Simulation summary

tetragonal Zn4HgSeTe4 in I-4 was studied in DFT-HSE06, where its volume equals 29 Å³ per atom. KAcPb2Se4 in I4/mmm was studied in SevenNet-l3i5 (machine-learned potential), where its volume equals 32 Å³ per atom. Within DFT-r2SCAN, V2O5 in Fdd2 is found to have a volume of 20 Å³ per atom. In experiments on V2O5 (Pmmn), the volume is 12.80 Å³/atom (292 K, diffraction). cubic ScZrRuPt in F-43m ((001) biaxial strain, ε = +1%) was studied in DFT-PBEsol (remark: without LO-TO splitting), where its highest zone-center phonon equals 261 cm⁻¹. trigonal In3BN3P in P3m1 (+2% biaxial strain parallel to (11-20), zero out-of-plane strain) was studied in N12 (remark: doubtful: the smearing may have much effect on the result; without LO-TO splitting), where its highest zone-center phonon equals 889 cm⁻¹. Within DFT (LDA), hexagonal Hf4AuSiC2 in P-6m2 is found to have a formation energy of -0.8 eV per atom. orthorhombic KRb3Pd2H4 in Amm2 (-2.4% axial strain in the [010] direction) was studied in DFT-HSE06, where its lattice constant a equals 6.105 Å, its lattice constant b equals 5.935 Å, its lattice constant c equals 12.84 Å, its density equals 3.659 g/cm³, its mean distance to the nearest neighbour equals 2.201 Å and its shortest distance from Pd to its first shell of neighbours equals 1.692 Å. orthorhombic CaTl2Te4 in Cccm was studied in DFT (LDA), where its density of states within about 0.4 eV of the Fermi level equals 0.265 states/eV per atom. hexagonal Co2Ir in P-6m2 was studied in DFT (LDA) (remark: not the ground state), where its density of states within about 0.2 eV of the Fermi level equals 1.380 states/eV per atom, its spin polarisation near the Fermi level equals 8.76 % and its largest spin moment on one atom equals 1.590 μB. NaSrGaF6 in P312 was studied in PET-MAD-S 1.6 (machine-learned potential), where its shear modulus (Hill average) equals 23.83 GPa, its Young's modulus (Hill average) equals 63.13 GPa, its elastic constant C11 equals 93.22 GPa, its elastic constant C12 equals 52.24 GPa, its elastic constant C13 equals 45.94 GPa and its elastic constant C33 equals 72.74 GPa. Within DFT-PBEsol, cubic Zr3AlC in Pm-3m is found to have a Poisson's ratio (Hill average) of 0.254, a longitudinal speed of sound in a polycrystal of 6.702 km/s, a transverse speed of sound in a polycrystal of 3.849 km/s and an elastic Debye temperature of 485.3 K. Within DFT-PBEsol, rhombohedral Pb2CdSnSe4 in R-3m is found to have a volume of 26 Å³ per atom. Within r2SCAN+D3(BJ), trigonal ZrSn3S7Se in P3m1 (remark: without LO-TO splitting) is found to have a highest zone-center phonon of 357 cm⁻¹. Within r2SCAN+D3(BJ), AsSbOS2 in P4/nmm is found to have a density of 4.932 g/cm³, a mean distance to the nearest neighbour of 2.355 Å, a lattice constant a of 3.723 Å, a lattice constant c of 13.45 Å and a mean distance from the As site to its 4 nearest neighbours of 2.155 Å. Within GW (G₀W₀@r2SCAN), triclinic MgGaAlSeSTe2 in P1 is found to have a calculated smallest direct gap of 3.322 eV. Ti2Ag in I4/mmm (+1% uniaxial strain along [100]) was studied in EAM (force field), where its lowest optical phonon at the zone centre (negative if imaginary) equals 112.7 cm⁻¹. monoclinic CaMgSc4In6 in C2/m was studied in r2SCAN+D3(BJ)-ATM, where its density of states within about 0.4 eV of the Fermi level equals 0.632 states/eV per atom. Within DFT-PBEsol, PdNiGe in P4/nmm (+1% uniaxial strain along [001], other dimensions held) is found to have a resistivity times mean free path, ρλ (along c) of 32.56 10⁻¹⁶ Ω m², an energy relative to the unstrained cell of 1.299 meV/atom and a uniaxial stress, positive in tension of 3.041 GPa. Within HSEsol+SOC, hexagonal TaTiB4 in P6/mmm is found to have a calculated band gap of 0.0 eV. Au2PdCuIn2 in P-4m2 was studied in DFT-PBEsol, where its density of states within about 0.2 eV of the Fermi level equals 0.360 states/eV per atom, its elastic constant C11 equals 103.1 GPa, its elastic constant C12 equals 110.0 GPa, its elastic constant C13 equals 96.42 GPa, its elastic constant C33 equals 148.8 GPa and its elastic constant C44 equals 35.12 GPa. LuNbAl4 in F-43m was studied in optB88-vdW, where its shear modulus (Hill average) equals 79.99 GPa, its Young's modulus (Hill average) equals 192.9 GPa, its elastic constant C11 equals 223.7 GPa, its elastic constant C12 equals 52.18 GPa, its elastic constant C44 equals 76.36 GPa and its Poisson's ratio (Hill average) equals 0.206. tetragonal LaCoSb2 in P4/nmm was studied in DFT-PBEsol, where its volume equals 23 Å³ per atom. tetragonal AgPbSeF in P4/nmm ((001) biaxial strain, ε = -0.5%) was studied in DFT-r2SCAN, where its lowest optical phonon at the zone centre (negative if imaginary) equals 33.41 cm⁻¹, its mean electronic relative permittivity equals 8.503 and its long-wavelength refractive index (mean over directions) equals 2.916. Zn2Ge3O8 in C2/m was studied in DFT-r2SCAN, where its electron effective mass equals 0.29 electron masses.